Calculated properties

Measurements on Ba4Au3Ge20 (Pm-3n) find a volume of 23.32 Å³/atom (diffraction).
Q: What does HSE06 hybrid DFT give for Ba4Au3Ge20 in Pm-3n?
A: The mean atomic volume is 23.6 Å3/atom.